DFT results

- rhombohedral CaLa2ZrO6 (R-3): vdW-DF-cx volume 15 Å³ per atom
- cubic AuSbAs (P213), at p = 2 GPa: PET-OMat-S (machine-learned potential) volume 23 Å³ per atom
- trigonal Co3Pt4Cu5 (P3m1), -0.75% [11-20] uniaxial strain: PET-OMat-S (machine-learned potential) volume 13 Å³ per atom
- hexagonal TlF (P63/mmc): rev-vdW-DF2 volume 26 Å³ per atom; vs observed: TlF (Pma2): volume 20.52 Å³/atom (diffraction)